Sc6As2PSe3 [C2/m], -1.2% uniaxial strain along [100] by HSE03 => electronic DOS in a window of about ±0.4 eV centered on the Fermi energy 0.342 states/eV per atom, E(ε) − E(0) 1.420 meV atom⁻¹, uniaxial stress (tension positive) -1.888 GPa
nickel bismuth telluride (NiBiTe) [P3m1, #156] by BEEF-vdW => electronic DOS in a window of about ±0.4 eV centered on the Fermi energy 0.494 states/eV per atom
Sc-Hf-Ti compound ScHfTi4 [P-6, #174] by AM05 => electronic DOS in a window of about ±0.4 eV centered on the Fermi energy 1.154 states/eV per atom
Ti2Ta2Mo [P-1] by optPBE-vdW => electronic DOS in a window of about ±0.4 eV centered on the Fermi energy 1.308 states/eV per atom
Lu-Ru-In compound Lu3Ru2In [P4/mmm, #123] by r2SCAN meta-GGA => electronic DOS in a window of about ±0.4 eV centered on the Fermi energy 0.449 states/eV per atom, Γ-point frequency of the computational cell's topmost phonon branch 171.8 cm-1
L10 AuPd [P4/mmm, #123] by DFT-LDA => electronic DOS in a window of about ±0.4 eV centered on the Fermi energy 0.842 states/eV per atom
GeIn4STe6 [P-3m1, #164], on the lattice of GeAs4STe6 by TASK => electronic DOS in a window of about ±0.4 eV centered on the Fermi energy 0.232 states/eV per atom
NbNiSi [P4/nmm] by TM => electronic DOS in a window of about ±0.4 eV centered on the Fermi energy 0.690 states/eV per atom
BaNbP2O8 [C2/m], +2.25% uniaxial strain along [100] by HSE06 hybrid DFT (remark: doubtful: a missing or small moment may come from starting with too little spin, or none) => electronic DOS in a window of about ±0.4 eV centered on the Fermi energy 0.167 states/eV per atom
La2PdSn [P4/mmm] by HSE06 hybrid DFT => electronic DOS in a window of about ±0.4 eV centered on the Fermi energy 0.633 states/eV per atom
W2Mo2Si7Ge [I4mm], at 4.5 GPa by optB88-vdW => electronic DOS in a window of about ±0.4 eV centered on the Fermi energy 0.145 states/eV per atom
Ga2Sb [P63/mmc] by TM => electronic DOS in a window of about ±0.4 eV centered on the Fermi energy 0.332 states/eV per atom
WIn2AsO8 [Cmmm] by vdW-DF-C09 => electronic DOS in a window of about ±0.4 eV centered on the Fermi energy 0.101 states/eV per atom
Ba2Ir2CoRhB4 [C222, #21] by GGA-PBEsol (remark: doubtful: it relaxed to a cell whose proportions differ from the given one's by over 8%) => electronic DOS in a window of about ±0.4 eV centered on the Fermi energy 0.320 states/eV per atom, GH 60.67 GPa, modulus of elasticity (Hill average) 152.8 GPa, Γ-point frequency of the computational cell's topmost phonon branch 729.8 cm-1, E_mix (ref. BaIrRhB2 and BaIrCoB2, both I-4m2) 4.464 meV atom⁻¹, VRH Poisson's ratio 0.259
Mg3Sc6HfTi2 [Cmmm] by r2SCAN meta-GGA => electronic DOS in a window of about ±0.4 eV centered on the Fermi energy 1.008 states/eV per atom, Γ-point frequency of the computational cell's topmost phonon branch 254.8 cm-1, E_mix (ref. MgSc2Hf and MgSc2Ti, both P4/mmm) 5.766 meV atom⁻¹
La3Y3Bi3Te2Se [Cm], at 3 GPa by HSE06 hybrid DFT => electronic DOS in a window of about ±0.4 eV centered on the Fermi energy 0.373 states/eV per atom
hcp osmium by GGA-PBEsol (remark: doubtful) => electronic DOS in a window of about ±0.4 eV centered on the Fermi energy 0.569 states/eV per atom
Zr-Ag-In compound ZrAgIn [Cmcm, #63] by SG4 => electronic DOS in a window of about ±0.4 eV centered on the Fermi energy 0.664 states/eV per atom
magnesium cadmium boride (MgCdB4) [Pmmm, #47] by vdW-DF-cx => electronic DOS in a window of about ±0.4 eV centered on the Fermi energy 0.209 states/eV per atom
CuAu-I-type PtMn, +2.25% biaxial strain in the (110) plane, other dimensions held by WC => electronic DOS in a window of about ±0.4 eV centered on the Fermi energy 0.478 states/eV per atom, largest local magnetic moment (spin contribution) 3.743 μB [expt.: unstrained PtMn (P4/mmm): ordered moment 4.3 μB (powder, for Mn, 295 K, neutron diffraction)]
Ta-Co-Ru compound Ta2CoRu5 [I4/mmm, #139] by GGA-PBEsol => electronic DOS in a window of about ±0.4 eV centered on the Fermi energy 1.103 states/eV per atom, GH 137.6 GPa, modulus of elasticity (Hill average) 357.7 GPa, Γ-point frequency of the computational cell's topmost phonon branch 255.1 cm-1, E_mix (ref. TaCo3 and TaRu3, both Pm-3m) 18.53 meV atom⁻¹, VRH Poisson's ratio 0.300
barium iron bismuth oxide (Ba3FeBi2O9) [P-3m1, #164], +4.5% shear strain between [11-20] and [1-100] by r2SCAN+rVV10 => electronic DOS in a window of about ±0.4 eV centered on the Fermi energy 0.085 states/eV per atom, spin polarization P close to the Fermi level -19.12 %, largest local magnetic moment (spin contribution) 3.842 μB
Mn2AlIn3 [Fmmm] by HSE06 hybrid DFT => electronic DOS in a window of about ±0.4 eV centered on the Fermi energy 0.380 states/eV per atom, spin polarization P close to the Fermi level -15.35 %, GH 31.03 GPa, modulus of elasticity (Hill average) 75.94 GPa, Γ-point frequency of the computational cell's topmost phonon branch 277.1 cm-1, largest local magnetic moment (spin contribution) 4.120 μB
Sc5FePo6 [P-31m] by WC (remark: not the ground state) => electronic DOS in a window of about ±0.4 eV centered on the Fermi energy 0.866 states/eV per atom, spin polarization P close to the Fermi level -21.94 %, largest local magnetic moment (spin contribution) 2.718 μB